Formula	Symmetry	Case	Functional	Calculated band gap [eV]	experiment
SnSi5N8	I-4	-	GW (G0W0@r²SCAN)	5.02	-
IrCo2PdGa4	C2	-	HSE06	0.00	-
Zr2FeSi2	C2/m	-1.5% uniaxial strain along [001]	HSE06	0.00	-
Cr6SnP	Pm-3	-	HSEsol	0.00	-
Zr2RuGe2	P4/mbm	+1% uniaxial strain along [110]	HSE06	0.00	-
GaAlB6N8	Pmm2	at 1 GPa	rev-vdW-DF2	2.23	-
NbWPt6	P4/mmm	-	LDA	0.00	-
WRu2Co	Pmm2	-	HSE06	0.00	-
SrTaO3	I4/mcm	-	HSE06	0.00	-
CaIn2Te4	I422	-4.5% biaxial strain in the (001) plane, other dimensions held	HSEsol	1.18	-
AgNa2Cl3	P-3m1	-	HSE06	4.38	-
ZnIn3AsSe4	P1	P1 order with 39% unlike pairs	evGW0@r²SCAN	1.70	-
Ta2CoAl4	Cm	-	HSE06	0.00	-
TiMo5	Cmmm	on the lattice of HfMo5	WC	0.00	-
HfZr2Pt2NiAl3	Amm2	-	HSE12s	0.00	-
ZnAs2	P-3m1	-	LDA	0.00	ZnAs2 (P21/c): band gap 0.98 eV (300 K, exciton line in transmission plus binding energy)